First-principles data

Task: estimate the HSE06 hybrid DFT result for Na2SiN2 (space group C2/m) (on the lattice of Na2CN2).
Answer: theoretical electronic band gap 2.35 eV

Q: What does mBJ give for SnLi2GeS4 (space group Cm)?
A: The electron band mass is 0.63 mₑ.

Task: estimate the r2SCAN+D4 result for Al2Ga4P3As3 (space group P-4m2).
Answer: static relative permittivity 11.3

Task: estimate the rigid-ion Morse (force field) result for Mg2Zn3O5 (space group I-4m2) (-1% biaxial strain in the (001) plane).
Answer: atomic volume 11.8 Å³/atom

Q: What does HSE06 hybrid DFT give for HfNb2TaN4 (space group Pmm2)?
A: The formation enthalpy is -1.28 eV/atom.

Q: What does HISS give for rutile WO2 (space group P42/mnm)?
A: The theoretical electronic band gap is 0.00 eV.

Q: What does TM give for BeCN2 (space group I-4m2) ((001) in-plane biaxial strain of +1.5%)?
A: The theoretical minimum direct band gap is 4.280 eV.

Q: What does SevenNet-l3i5 (machine-learned potential) give for CuNa2As (space group Cmcm) (uniaxial strain ∥ [001]: -1%)?
A: The atomic volume is 21.2 Å³/atom.

Q: What does r2SCAN meta-GGA give for zirconium oxide (space group Pnma)?
A: The atomic volume is 11.8 Å³/atom.
Experimentally, ZrO2 (P21/c) has a volume of 11.72 Å³/atom (diffraction).

Q: What does DFT (PBEsol) give for Hg4MgTe5 (space group I-4m2) (remark: doubtful)?
A: The lattice thermal conductivity (κ_xx + κ_yy + κ_zz)/3 at 300 K is 1.126 W/(m·K), the phonon thermal conductivity perpendicular to the c-axis at 300 K is 1.258 W/(m·K) and the κ_l,avg (300 K, no isotope scattering) is 1.130 W/(m·K).

Q: What does r2SCAN meta-GGA give for Pd3Si (space group C2/m)?
A: The theoretical electronic band gap is 0.00 eV.

Task: estimate the r2SCAN meta-GGA result for Al4Ba2Si3Ge (space group P-4m2).
Answer: cell parameter a 4.718 Å, c 9.994 Å, mass density 4.027 g/cm³ and mean nearest-neighbour (NN) spacing 2.785 Å

Task: estimate the DFT-LDA result for Cu2GaPSe4 (space group I-42m).
Answer: average DOS within approximately ±0.2 eV of the Fermi level 0.316 states/eV per atom

Task: estimate the WC result for Sr2AsBr (space group R-3m).
Answer: hole eff. mass (directional harmonic avg.) 0.541 mₑ, shear modulus (VRH average) 19.97 GPa, modulus of elasticity (Hill average) 49.72 GPa, single-crystal elastic constant C11 65.30 GPa and single-crystal elastic constant C12 19.27 GPa

Task: estimate the PET-OMat-S+D3(BJ) (machine-learned potential) result for hafnium oxysulfide (space group P4/nmm).
Answer: atomic volume 13.2 Å³/atom

Task: estimate the HSE06 hybrid DFT result for Pb2RhRuBa2 (space group P-4m2).
Answer: single-crystal elastic constant C33 33.48 GPa, single-crystal elastic constant C44 11.08 GPa, Hill-averaged Poisson ratio 0.256, aggregate compressional wave velocity V_P 2.727 km/s, polycrystalline shear wave velocity 1.563 km/s and Debye temperature from elastic constants 166.7 K

Q: What does r2SCAN meta-GGA give for Mg6Ga3Si2Ge (space group C2) (remark: without LO-TO splitting)?
A: The ω_max(Γ) is 339 cm-1.

Task: estimate the r2SCAN meta-GGA result for Mg2SO (space group Cmmm).
Answer: average ε_∞ 3.421 and long-wavelength index of refraction (isotropic average) 1.849

Q: What does HSE06 hybrid DFT give for Pt3SiGe4 (space group R3m)?
A: The theoretical electronic band gap is 0.00 eV.

Task: estimate the r2SCAN meta-GGA result for TaPd5 (space group P2/m).
Answer: average DOS within approximately ±0.4 eV of the Fermi level 0.479 states/eV per atom

Task: estimate the WC+SOC result for Be2SrPAs (space group I4mm).
Answer: electron band mass 0.61 mₑ

Task: estimate the DFT (PBEsol) result for Ba2N2Br (space group C2/c) (uniaxial strain ∥ [100]: -2.4%).
Answer: average DOS within approximately ±0.2 eV of the Fermi level 0.433 states/eV per atom, E_strain 1.818 meV atom⁻¹ and stress along the uniaxial loading direction (positive for tension) -1.076 GPa

Task: estimate the HSE06 hybrid DFT result for CeSnO4 (space group P4/mmm) (-1.5% biaxial strain in the (001) plane).
Answer: wavenumber of the lowest-lying optical phonon at the Brillouin zone centre (negative if imaginary) -275.2 cm-1

Task: estimate the PET-OMAD-S (machine-learned potential) result for CsNaY2Se4 (space group P-6m2).
Answer: shear modulus (VRH average) 20.01 GPa, modulus of elasticity (Hill average) 51.12 GPa, single-crystal elastic constant C11 70.44 GPa, single-crystal elastic constant C12 22.45 GPa, single-crystal elastic constant C13 22.65 GPa and single-crystal elastic constant C33 68.09 GPa